Computed values

Li2ZnGeO4 in Pc, N substituting for O (site 3 of 4), 6.25% N by HSE06@PBE (remark: doubtful) → computed max. energy gap near E<sub>F</sub> 2.480 eV
HfTaSe4 in P2/m by DFT-LDA → cell volume per atom 21.8 Å3/atom
ferroelectric NbLiO<sub>3</sub>(11-20) surface, 10.1 Å thick by DFT (PBEsol) → ionization potential 6.89 eV
Al2PSb in R3m, (11-20) surface, 14.4 Å film by DFT (PBEsol) → ionization potential 4.83 eV
Mg<sub>2</sub>SO(110) surface in P4/mmm, No. 123, 19.4 Å thick by PBE+D3(BJ) → EA 2.49 eV
Al<sub>2</sub>InAs<sub>3</sub>(100) surface in I-4m2, No. 119, 4.1 Å thick by PET-MAD-S 1.6 (machine-learned potential) → E<sub>surf</sub> 0.60 J/m²
Al<sub>6</sub>NbTa in Cmmm, No. 65, neutral niobium-on-tantalum antisite (Nb<sub>Ta</sub>), -0.75% biaxial strain in the (010) plane ({001} in the parent tetragonal cell), 32-atom supercell by DFT (PBE) → electronic DOS in a window of about ±0.4 eV centered on the Fermi energy 0.159 states/eV per atom
NbTiHfN<sub>3</sub>(010) surface in Imm2, No. 44, 8.7 Å thick by DFT (PBE) (remark: doubtful: it includes the strain energy of another functional's geometry) → E<sub>surf</sub> 1.41 J/m²
Al<sub>3</sub>GaN<sub>4</sub>(11-20) surface in P3m1, No. 156, 6.3 Å thick by HSE06@PBE → computed E<sub>g</sub>^dir 3.784 eV; vs measured: Al0.75Ga0.25N (alloy, wurtzite, P63mc): band gap 5.25 eV (film, 300 K, deep-UV photoluminescence)
NiPtSi<sub>2</sub>(010) surface in Pmn2<sub>1</sub>, No. 31, 16.2 Å thick by r2SCAN meta-GGA → electronic DOS in a window of about ±0.2 eV centered on the Fermi energy 0.389 states/eV per atom
MoW<sub>2</sub>N<sub>3</sub> in P-6m2, No. 187 by r2SCAN meta-GGA → electronic DOS in a window of about ±0.4 eV centered on the Fermi energy 0.514 states/eV per atom
AlInAsP(11-20) surface in P3m1, No. 156, 8.2 Å thick by GLLB-SC → computed band-gap energy 2.94 eV